CaMgTi<sub>4</sub>O<sub>10</sub> in Amm2, #38, [001] axis strained by +1%, remaining dimensions unchanged
functional: HSE06
remark: doubtful
conduction-band effective mass: 1.28 m_e

Zn<sub>3</sub>Al<sub>2</sub>O<sub>6</sub> in R3m, #160
functional: r2SCAN
ΔE<sub>f</sub>: -2.32 eV per atom

In3GaS4 in Cm, -1% biaxial strain in the (100) plane
functional: HSE06+D3(BJ)
theoretical E<sub>g</sub> (direct): 1.963 eV

face-centered cubic Mo
functional: PBEsol+SOC
electronic DOS in a window of about ±0.2 eV centered on the Fermi energy: 1.300 states/eV per atom
mean carrier speed at the Fermi energy: 5.239 10⁵ m/s

Sm<sub>2</sub>ZnSi in P4/mmm, #123
functional: PBEsol
magnetic moment per atom: 2.91 μB/atom

WSb2 in Pa-3
functional: r2SCAN
electronic DOS in a window of about ±0.4 eV centered on the Fermi energy: 1.361 states/eV per atom
relative energy vs. the Pnnm polymorph: 444.0 meV atom⁻¹

VS<sub>2</sub> in R-3m, #166
functional: rev-vdW-DF2
crystallographic density D<sub>x</sub>: 3.774 g/cm3
mean nearest-neighbour distance: 2.342 Å
lattice parameter a: 3.162 Å
unit-cell edge length c: 35.09 Å
average distance from the V site to its 6 nearest neighbors: 2.343 Å

Hg4S3Se in P-4m2
functional: MACE-MPA-0 (machine-learned potential)
wavenumber of the lowest-lying optical phonon at the Brillouin zone centre (negative if imaginary): 16.31 cm⁻¹

K2GeF6 in Fm-3m
functional: MS-B86bl
average volume per atom: 17.5 Å^3/atom
expt.: K2GeF6 (P-3m1): volume = 14.13 Å³/atom (diffraction)

Mn3Co in P63/mmc
functional: r2SCAN
average volume per atom: 10.2 Å^3/atom

CdHg<sub>3</sub>STe<sub>3</sub> in Pmm2, #25
functional: Stillinger-Weber (force field)
K<sub>0</sub>: 46 GPa

BaSr<sub>5</sub>O<sub>6</sub> in C2/m, #12
functional: PBEsol
theoretical E<sub>g</sub>: 2.83 eV

TlInCdGeSe<sub>4</sub> in I222, #23
functional: TASK
theoretical E<sub>g</sub>: 1.15 eV

ScHOSe in P2<sub>1</sub>/m, #11
functional: SevenNet-0 (machine-learned potential)
ΔE<sub>f</sub>: -1.88 eV per atom

La2CoRu2Ni in C2/m
functional: MACE-MPA-0 (machine-learned potential)
ΔE<sub>f</sub>: -0.19 eV per atom

Cd7S5Se2 in C2/m
functional: MACE-MPA-0 (machine-learned potential)
average volume per atom: 21.7 Å^3/atom